K3Ta3Si2O13 (P-62m): theory against experiment

Volume. Measurements give 13.34 Å³/atom (diffraction). Calculations give 13.15 Å³/atom with r2SCAN+rVV10, 13.3 Å³/atom with DFT-r2SCAN and 13.34 Å³/atom with DFT-HSE06.